Simulation summary

Task: estimate the r²SCAN result for intermetallic Ba5In2Sn5 (C2/m).
Answer: average volume per atom 36.6 Å³ per atom

Task: estimate the r²SCAN result for CaPdNpSe3 (P21/m).
Answer: average volume per atom 24.8 Å³ per atom

Q: What does r²SCAN give for Ba1 Ca2 Cu3 O9 Sr1 Tl1 (Pm)?
A: The average volume per atom is 13.2 Å³ per atom.

Q: What does r²SCAN+rVV10 give for ordered K1.5Li0.5US3 (C2/m)?
A: The average volume per atom is 25.5 Å³ per atom.

In experiments on ThNi2 (P6/mmm), the volume is 17.50 Å³/atom (diffraction).
Q: What does r²SCAN give for intermetallic ThNi2 (P6/mmm)?
A: The average volume per atom is 18.1 Å³ per atom.

Task: estimate the r²SCAN+U+rVV10 result for Ca2PbCoCl8 (calcium lead cobalt chloride) (P2/m).
Answer: average volume per atom 26.3 Å³ per atom

Q: What does r²SCAN+U+rVV10 give for Cl7 S1 Ti3 (P3)?
A: The average volume per atom is 22.9 Å³ per atom.

Task: estimate the r²SCAN result for Sr11Ru10O33 (strontium ruthenium oxide) (P-1).
Answer: average volume per atom 12.4 Å³ per atom

Task: estimate the r²SCAN+rVV10 result for Na3 Nd2 Sb1 Se6 (C2/m).
Answer: average volume per atom 26.4 Å³ per atom

Task: estimate the r²SCAN result for Nb12Au3Al (Pmmm).
Answer: average volume per atom 17.7 Å³ per atom

Q: What does r²SCAN give for Ag2TiF8 (silver titanium fluoride) (P-3m1)?
A: The average volume per atom is 13.9 Å³ per atom.

Q: What does r²SCAN+rVV10 give for In2GaF5 (I4mm)?
A: The average volume per atom is 18.9 Å³ per atom.

Task: estimate the r²SCAN result for Ba1 F6 Ge2 (C2/c).
Answer: average volume per atom 16.6 Å³ per atom

Q: What does r²SCAN give for SrCrCuAs2 (I-4m2)?
A: The average volume per atom is 20.5 Å³ per atom.

Q: What does r²SCAN give for Cd2RuF8 (cadmium ruthenium fluoride) (C2/m)?
A: The average volume per atom is 14.0 Å³ per atom.

Q: What does r²SCAN+rVV10 give for Al2SnCl8 (aluminum tin chloride) (C2/c)?
A: The average volume per atom is 27.7 Å³ per atom.

Task: estimate the r²SCAN result for L10 CoNi.
Answer: average volume per atom 10.6 Å³ per atom

Task: estimate the r²SCAN+rVV10 result for Ge1 Se4 Yb2 (P21/m).
Answer: average volume per atom 24.8 Å³ per atom

Q: What does r²SCAN+rVV10 give for Rb3Sc3TiSe8 (rubidium scandium titanium selenide) (R-3m)?
A: The average volume per atom is 27.9 Å³ per atom.

Q: What does r²SCAN give for Sr2Pd2Ge (C2/c)?
A: The average volume per atom is 23.8 Å³ per atom.

Q: What does r²SCAN give for Zr3Cu4P2 (P-62m)?
A: The average volume per atom is 14.9 Å³ per atom.

Task: estimate the r²SCAN+rVV10 result for Rb2PaUTe4 (rubidium protactinium uranium telluride) (P2/m).
Answer: average volume per atom 37.7 Å³ per atom

Task: estimate the r²SCAN result for As4 Hf1 Ni2 Pd2 Ti2 (Pm).
Answer: average volume per atom 15.9 Å³ per atom

Measurements on KAl2Br7 (P21/c) find a volume of 34.86 Å³/atom (diffraction).
Q: What does r²SCAN+rVV10 give for KAl2Br7 (potassium aluminum bromide) (P21/c)?
A: The average volume per atom is 33.1 Å³ per atom.

Q: What does r²SCAN+U give for CdCo(AsO4)(OH) (Pnma)?
A: The average volume per atom is 11.2 Å³ per atom.

Task: estimate the r²SCAN result for Rb4IrF10 (rubidium iridium fluoride) (I4/m).
Answer: average volume per atom 19.0 Å³ per atom

Task: estimate the r²SCAN result for Ca2 Mg1 O6 Sb1 (P21/c).
Answer: average volume per atom 12.0 Å³ per atom

Task: estimate the r²SCAN result for K2ThF7 (C2/c).
Answer: average volume per atom 15.5 Å³ per atom

Q: What does r²SCAN give for B2 C1 Fe2 Sc2 (C2/m)?
A: The average volume per atom is 11.4 Å³ per atom.

Task: estimate the r²SCAN result for Y5Cr2C7 (yttrium chromium carbide) (Cmmm).
Answer: average volume per atom 14.1 Å³ per atom

Q: What does r²SCAN give for intermetallic Sc5Zn4Al (P4/mmm)?
A: The average volume per atom is 18.6 Å³ per atom.

Task: estimate the r²SCAN result for CoZnGa (Pmmm).
Answer: average volume per atom 14.7 Å³ per atom